Simulation summary

DFT-PBEsol predicts that FeCoPtNi [R3m] (remark: doubtful: it includes the strain energy of another functional's geometry) has a heat of formation of 0.05 eV/atom.
RPBE gives Pb2Cd2Se2TeS [Pm] (1 + 1 superlattice) (remark: doubtful: it includes the strain energy of another functional's geometry) a heat of formation of -0.42 eV/atom.
DFT-PBE gives orthorhombic PtSi [Pnma] (remark: doubtful: it includes the strain energy of another functional's geometry) a heat of formation of -0.66 eV/atom. In the lab, it shows a formation enthalpy of -120 kJ/mol, or -0.62 eV/atom (298.15 K).
PW91 gives Al₂GeSiY₂ [C2/m] (superlattice with a 2 + 2 repeat) (remark: doubtful: it includes the strain energy of another functional's geometry) a heat of formation of -0.66 eV/atom.
SevenNet-0+D3(BJ) (machine-learned potential) gives a sheet of MoS2 a heat of formation of -0.95 eV/atom.
AM05 predicts that ZrSnS3Te [P1] (1 + 1 superlattice) (remark: doubtful: it includes the strain energy of another functional's geometry) has a heat of formation of -0.57 eV/atom.
DFT (LDA) gives Ge4S2TeSe [Pm] (3 + 3 superlattice) (remark: doubtful: it includes the strain energy of another functional's geometry) a heat of formation of -0.18 eV/atom.
MACE-MPA-0 (machine-learned potential) gives La2SbO2 [I4/mmm] a heat of formation of -2.84 eV/atom.
DFT-PBE predicts that Pd2SiGe [Pmc21] (1 + 1 superlattice) has a heat of formation of -0.48 eV/atom.
DFT-PBEsol predicts that AlGaNAs [Pmm2] has a heat of formation of -0.38 eV/atom.
DFT-PBEsol gives Ba₂GeO₆Sn [P4/mmm] (superlattice with a 2 + 2 repeat) a heat of formation of -2.26 eV/atom.
DFT-PBEsol gives CdPdTiZn [Pmm2] a heat of formation of -0.22 eV/atom.